Task: estimate the DFT-PBEsol result for Bi2 Nb1 O8 V1 in I-4m2.
Answer: longitudinal speed of sound in a polycrystal 5.117 km/s, transverse speed of sound in a polycrystal 2.309 km/s and elastic Debye temperature 315.1 K

Task: estimate the DFT-PBEsol result for C1 N2 Ta6 in P312.
Answer: longitudinal speed of sound in a polycrystal 5.717 km/s, transverse speed of sound in a polycrystal 3.199 km/s and elastic Debye temperature 448.2 K

Q: What does DFT-PBE give for Li3NbS4 in P-43m?
A: The longitudinal speed of sound in a polycrystal is 3.279 km/s, the transverse speed of sound in a polycrystal is 1.908 km/s and the elastic Debye temperature is 205.1 K.

Q: What does DFT-PBEsol give for Ga1 Hg1 In1 Te4 in I-4?
A: The longitudinal speed of sound in a polycrystal is 2.809 km/s, the transverse speed of sound in a polycrystal is 1.555 km/s and the elastic Debye temperature is 161.6 K.

Q: What does PET-OMat-S (machine-learned potential) give for Al1 Ga3 In1 Sb5 in Pm?
A: The longitudinal speed of sound in a polycrystal is 3.821 km/s, the transverse speed of sound in a polycrystal is 2.204 km/s and the elastic Debye temperature is 231.1 K.

Task: estimate the PET-OMAD-S (machine-learned potential) result for In2GaAsP2 in Cc.
Answer: longitudinal speed of sound in a polycrystal 4.643 km/s, transverse speed of sound in a polycrystal 2.526 km/s and elastic Debye temperature 289.4 K

Q: What does DFT-PBE give for rock-salt AgBr in Fm-3m?
A: The longitudinal speed of sound in a polycrystal is 2.836 km/s, the transverse speed of sound in a polycrystal is 1.173 km/s and the elastic Debye temperature is 135.4 K.
When AgBr (Fm-3m) is measured, the longitudinal speed of sound is 2.9 km/s and the Debye temperature is 145 K (single crystal).

Q: What does PET-OMAD-S (machine-learned potential) give for Al1 As3 Ga1 In2 Sb1 in Cm?
A: The longitudinal speed of sound in a polycrystal is 4.189 km/s, the transverse speed of sound in a polycrystal is 2.300 km/s and the elastic Debye temperature is 254.7 K.

Q: What does MACE-MPA-0 (machine-learned potential) give for Cu2O (dicopper oxide) in Pn-3m?
A: The longitudinal speed of sound in a polycrystal is 4.589 km/s, the transverse speed of sound in a polycrystal is 1.197 km/s and the elastic Debye temperature is 172.2 K.
Experimentally, Cu2O (Pn-3m) has a longitudinal speed of sound of 4.5 km/s (single crystal) and a Debye temperature of 181 K (from elastic constants).

Q: What does DFT-PBEsol give for S1 Se2 Te1 Zn4 in I-42m?
A: The longitudinal speed of sound in a polycrystal is 4.396 km/s, the transverse speed of sound in a polycrystal is 2.329 km/s and the elastic Debye temperature is 273.2 K.

Task: estimate the DFT-r2SCAN result for half-Heusler VFeSb.
Answer: longitudinal speed of sound in a polycrystal 5.779 km/s, transverse speed of sound in a polycrystal 2.930 km/s and elastic Debye temperature 389.2 K

Task: estimate the PBE+D3 result for zinc-blende cadmium(II) sulfide in F-43m.
Answer: longitudinal speed of sound in a polycrystal 4.167 km/s, transverse speed of sound in a polycrystal 1.877 km/s and elastic Debye temperature 214.4 K
As measured, CdS (P63mc) has a longitudinal speed of sound of 4.5 km/s (single crystal, 300 K, piezoelectrically active mode), a transverse speed of sound of 1.76 km/s and a Debye temperature of 215 K (from elastic constants, low-temperature limit, T = 0).

Q: What does DFT-PBE give for AlGaSb2 in Pmn21?
A: The longitudinal speed of sound in a polycrystal is 4.293 km/s, the transverse speed of sound in a polycrystal is 2.494 km/s and the elastic Debye temperature is 264.8 K.

Task: estimate the SevenNet-l3i5 (machine-learned potential) result for Au (gold) in Fm-3m.
Answer: longitudinal speed of sound in a polycrystal 2.904 km/s, transverse speed of sound in a polycrystal 0.739 km/s and elastic Debye temperature 95.60 K
In experiments on it, the longitudinal speed of sound is 3.24 km/s (polycrystal, 295 K), the transverse speed of sound is 1200 m/s (293 K, hard drawn) and the Debye temperature is 165 K (low-temperature value).

Q: What does DFT-PBEsol give for B1 zinc(II) oxide?
A: The longitudinal speed of sound in a polycrystal is 6.307 km/s, the transverse speed of sound in a polycrystal is 3.113 km/s and the elastic Debye temperature is 485.4 K.
Experiment gives ZnO (P63mc) a longitudinal speed of sound of 6350 m/s and a Debye temperature of 416 K. Experiment gives ZnO (zincite, P63mc) a transverse speed of sound of 2.803 km/s (polycrystal, 298 K, 99% dense, ultrasonic interferometry).

Q: What does PET-OMat-S (machine-learned potential) give for Al5 As5 Ga1 P1 in Pmm2?
A: The longitudinal speed of sound in a polycrystal is 5.788 km/s, the transverse speed of sound in a polycrystal is 3.337 km/s and the elastic Debye temperature is 387.4 K.

Task: estimate the MACE-MPA-0 (machine-learned potential) result for half-Heusler ScPdSb in F-43m.
Answer: longitudinal speed of sound in a polycrystal 4.512 km/s, transverse speed of sound in a polycrystal 2.239 km/s and elastic Debye temperature 268.9 K

Q: What does DFT-PBE give for Cl8 Li5 Mn1 Na1 in Immm?
A: The longitudinal speed of sound in a polycrystal is 4.482 km/s, the transverse speed of sound in a polycrystal is 2.538 km/s and the elastic Debye temperature is 311.9 K.

Task: estimate the DFT-PBEsol result for Cd3 Mg2 Te6 Zn1 in P31m.
Answer: longitudinal speed of sound in a polycrystal 3.387 km/s, transverse speed of sound in a polycrystal 1.639 km/s and elastic Debye temperature 171.2 K

Q: What does DFT-r2SCAN give for InGa3As2Sb2 in Fmm2?
A: The longitudinal speed of sound in a polycrystal is 4.341 km/s, the transverse speed of sound in a polycrystal is 2.511 km/s and the elastic Debye temperature is 276.1 K.

Task: estimate the PET-OMat-S (machine-learned potential) result for Al3 As2 Ga2 In3 P6 in P1.
Answer: longitudinal speed of sound in a polycrystal 5.434 km/s, transverse speed of sound in a polycrystal 3.079 km/s and elastic Debye temperature 355.9 K

Task: estimate the DFT-PBE result for Ag3 Cu1 I4 in P-43m.
Answer: longitudinal speed of sound in a polycrystal 2.683 km/s, transverse speed of sound in a polycrystal 1.187 km/s and elastic Debye temperature 121.8 K

Task: estimate the GFN1-xTB (tight binding) result for Si4Ge3C in P-43m.
Answer: longitudinal speed of sound in a polycrystal 6.661 km/s, transverse speed of sound in a polycrystal 3.578 km/s and elastic Debye temperature 442.0 K

Q: What does DFT-PBEsol give for YScP2O8 in I-4m2?
A: The longitudinal speed of sound in a polycrystal is 7.870 km/s, the transverse speed of sound in a polycrystal is 4.217 km/s and the elastic Debye temperature is 626.9 K.